According to r2SCAN+rVV10, trigonal NiBiTe (P3m1) has a volume of 23.6 Å³ per atom. At the BLYP level, rhombohedral In₅Al₂P₄As₃ (R3m) (biaxially strained by +1.6% in the (0001) plane) shows a calculated band gap of 0.38 eV. At the WC level, trigonal ordered Ga₀.₅Al₁.₅NP (P3m1) shows an elastic constant C44 of 43.03 GPa, a Poisson's ratio (Hill average) of 0.306, a Vickers hardness (empirical estimate) of 7.870 GPa, a longitudinal speed of sound in a polycrystal of 7.585 km/s, a transverse speed of sound in a polycrystal of 4.007 km/s and an elastic Debye temperature of 536.2 K. According to r2SCAN+D3(BJ), trigonal Hf₃SSe₄Te (P3m1) (uniaxially strained by -1% along [112̄0]) (remark: without LO-TO splitting) has a top optical phonon of 301 cm⁻¹. At the r²SCAN level, monoclinic KZrSbO₅ (C2/c) shows a mean distance from the Sb site to its 4 nearest neighbours of 1.877 Å. At the PET-MAD-S 1.6 (machine-learned potential) level, Mg3PdAl3Ge2 (P-62m) shows a lowest optical phonon at the zone centre (negative if imaginary) of 101.0 cm⁻¹. According to optPBE-vdW, orthorhombic TiNbNi (Fmmm) (remark: doubtful: it includes the strain energy of another functional's geometry) has an energy of formation of -0.25 eV per atom. At the PET-OMAD-S (machine-learned potential) level, trigonal Al₆PAs₄Sb (P3m1) shows an energy of formation of -0.37 eV per atom. According to r2SCAN+D3(BJ), monoclinic ordered Sb₂Te₂.₇₅S₀.₂₅ (Pm) has a calculated band gap of 0.53 eV. According to HSE06+D3(BJ), KSnFI2 (P21/m) (remark: doubtful) has a mean electron mass of 0.60 electron masses. At the HSE level, tetragonal Zr₂WRh (P4/mmm) (remark: without LO-TO splitting) shows a top optical phonon of 239 cm⁻¹. At the HSE level, Ca4N2ClI (P-6m2) (-1% uniaxial strain along [11-20]) shows a calculated smallest direct gap of 3.479 eV, an energy relative to the unstrained cell of 0.749 meV/atom and a uniaxial stress, positive in tension of -1.159 GPa. At the r²SCAN level, hexagonal ordered SrCuSi₀.₅Ge₀.₅ (P6̄m2) shows an energy of formation of -0.43 eV per atom. According to GGA-PBEsol, GaSb (R-3m) has a longitudinal speed of sound in a polycrystal of 3.997 km/s, a transverse speed of sound in a polycrystal of 2.279 km/s and an elastic Debye temperature of 246.0 K. As measured, GaSb (F-43m) has a longitudinal speed of sound of 4.26 km/s (298 K), a transverse speed of sound of 2.52 km/s and a Debye temperature of 265 K (bulk value). At the r2SCAN+D3(BJ) level, tetragonal K₂CdGeSe₄ (I4̄2m) shows a hole mass (harmonic mean over directions) of 0.925 m_e. According to LAK, rhombohedral Ti₂GaC (R3m) has a density of states within about 0.2 eV of the Fermi level of 0.280 states/eV per atom and a mean Fermi velocity of 5.000 10⁵ m/s. According to HSE, rhombohedral SrCu₄P₂ (R3̄m) has a lowest optical phonon at the zone centre (negative if imaginary) of 72.14 cm⁻¹. According to r²SCAN, Ir5Pt3 (P4/mmm) (on the lattice of Ir5Rh3) has a mean distance to the nearest neighbour of 2.669 Å and a mean distance from the Pt site to its 12 nearest neighbours of 2.724 Å. At the GGA-PBEsol level, trigonal CaInO₆I (P312) shows a mean electron mass of 0.47 electron masses. According to PET-OMat-S+D3(BJ) (machine-learned potential), half-Heusler lithium zinc nitride (uniaxially strained by -0.5% along [111]) has an energy relative to the unstrained cell of 0.155 meV/atom and a uniaxial stress, positive in tension of -1.005 GPa. At the GGA-PBEsol level, hexagonal W₂GaC (P6₃/mmc) shows an energy of formation of 0.01 eV per atom. At the r²SCAN level, KTaO3 (Pm-3m) (+1% uniaxial strain along [110]) shows a volume of 12.8 Å³ per atom. When unstrained KTaO3 (Pm-3m) is measured, the volume is 12.69 Å³/atom (298 K, diffraction). According to LDA, trigonal BaMgPd₂Zn₂ (P3̄m1) has a density of states within about 0.2 eV of the Fermi level of 0.412 states/eV per atom. At the HSE level, cubic NaCaIrH₆ (F4̄3m) shows a calculated smallest direct gap of 4.824 eV.